{"formula": "monoclinic BiSbS₃", "sg": "P2₁/m", "xc": "DFT-PBEsol", "remark": "without LO-TO splitting", "highest zone-center phonon frequency [cm⁻¹]": 306}
{"formula": "rhombohedral Co₃IrGeSi₃", "sg": "R3", "xc": "PET-OMat-S (machine-learned potential)", "formation energy [eV per atom]": -0.48}
{"formula": "tetragonal LuTi₂Ga₄", "sg": "I4/mmm", "case": "uniaxial [001] strain of +3.6%", "xc": "vdW-DF2", "density of states within about 0.2 eV of the Fermi level [states/eV per atom]": 0.942, "energy relative to the unstrained cell [meV/atom]": 8.775, "uniaxial stress, positive in tension [GPa]": 3.502}
{"formula": "bcc W", "case": "uniaxial [111] strain of -0.5%", "xc": "optB86b-vdW", "volume [Å³ per atom]": 15.8, "lab value": "unstrained W (Im-3m): volume 15.85 Å³/atom (diffraction)"}